DFT results

Compound; Space group; System; Method; Remark; Result; lab value
orthorhombic Al2 Ca2 O5; Fmmm; -; DFT (PBEsol); doubtful; hole mass (harmonic mean over directions) 1.266 m_e; -
D019 Fe3Sn; -; +0.5% uniaxial strain along [1-100]; DFT (r2SCAN); -; net moment 2.00 μB/atom; unstrained Fe3Sn (P63/mmc): saturation moment per atom 1.7 μB (single crystal, 2 K, SQUID magnetometry)
orthorhombic Mn6 Nb2 Ta1 V3; Cmmm; -; DFT (PBEsol); doubtful: it relaxed to a cell whose proportions differ from the given one's by over 8%; theoretical band gap 0.00 eV; -
orthorhombic As1 B3 P1 Sb1; Imm2; -; sX-LDA; -; theoretical smallest direct gap 0.908 eV; -
orthorhombic Co2 Fe3 Zr1; Imm2; -; EAM (force field); doubtful: the cell and its end members may not have kept one structure; energy of mixing from ZrCo5 and ZrFe5 in the F-43m structure -29.90 meV/atom; -
LaPt3Zn2; P6/mmm; -; DFT (r2SCAN); -; "density of states within about 0.2 eV of the Fermi level 0.358 states/eV per atom; Drude plasma energy (mean over directions) 4.956 eV; Drude plasma energy (in the basal plane) 3.705 eV; Drude plasma energy (along c) 6.800 eV; resistivity times mean free path, ρλ (mean over directions) 14.35 10⁻¹⁶ Ω m²; resistivity times mean free path, ρλ (in the basal plane) 21.03 10⁻¹⁶ Ω m²"; -
rhombohedral Al1 O3 Sc1; R3c; -; DFT (r2SCAN); -; elastic Debye temperature 806.5 K; -
tetragonal Ni1 Rh1 Sc1 Si2; I-4m2; -; AM05; -; energy of formation -0.95 eV/atom; -
trigonal Al1 As2 Ga2 P1; P3m1; +1.5% biaxial strain in the (0001) plane, other dimensions held; DFT (r2SCAN); -; "energy relative to the unstrained cell 5.774 meV/atom; mean in-plane stress, positive in tension 2.817 GPa"; -
VPt3; Fmmm; -; DFT (PBEsol); -; theoretical band gap 0.00 eV; -
orthorhombic Ge4 Pb1 Sn1; Imm2; -; DFT (PBEsol); -; bulk modulus 51 GPa; -
La3Y3InGa2Ge3; C2; +3% biaxial strain in the (001) plane; HISS; -; theoretical band gap 0.00 eV; -
tetragonal Pt4 Ta3; I4/mmm; -; hybrid DFT (HSE06); -; energy of formation -0.85 eV/atom; -
orthorhombic As3 Ga1 In4 P2; Imm2; -; SOGGA; doubtful: the gap is so narrow that the bands may be crossed or inverted; theoretical smallest direct gap 0.104 eV; -
Zr2Ru3GeSi3; Amm2; -; hybrid DFT (HSE06); -; theoretical band gap 0.00 eV; -
CaC2; P42/mnm; -; LC-ωPBE; -; theoretical smallest direct gap 8.666 eV; -
cubic Al1 O4 V1; F-43m; -1% biaxial strain in the (001) plane; DFT (r2SCAN); -; volume 20.8 Å³/atom; -
tetragonal At2 Cs2 I2 Pb1; I4/mmm; at 1.5 GPa; DFT (r2SCAN); -; "lowest optical phonon at the zone centre (negative if imaginary) 13.51 cm⁻¹; mean electronic relative permittivity 4.553; long-wavelength refractive index (mean over directions) 2.134"; -
TaAgPtZn; I-4m2; -; PET-OMat-S (machine-learned potential); -; "elastic constant C44 74.99 GPa; Poisson's ratio (Hill average) 0.429; longitudinal speed of sound in a polycrystal 3.806 km/s; transverse speed of sound in a polycrystal 1.344 km/s; elastic Debye temperature 179.3 K"; -
trigonal Hf1 S3 Se3 Zr2; P3m1; -; rVV10; without LO-TO splitting; top optical phonon 310 cm-1; -
CaGeO3 perovskite; Pnma; -0.75% biaxial strain in the (100) plane; DFT (r2SCAN); -; static permittivity 17.1; CaGeO3 (perovskite, Pnma): static permittivity 25 (approximate, decompressed high-pressure phase, infrared reflectivity)
Ta2V3Mn; R-3m; -; hybrid DFT (HSE06); without LO-TO splitting; top optical phonon 429 cm-1; -
In3BP4; Pmm2; -; hybrid DFT (HSE06); -; theoretical band gap 1.08 eV; -
rhombohedral Br6 Li2 Na1 Sb1; R-3; -; PBEsol+D3(BJ); -; energy of formation -1.49 eV/atom; -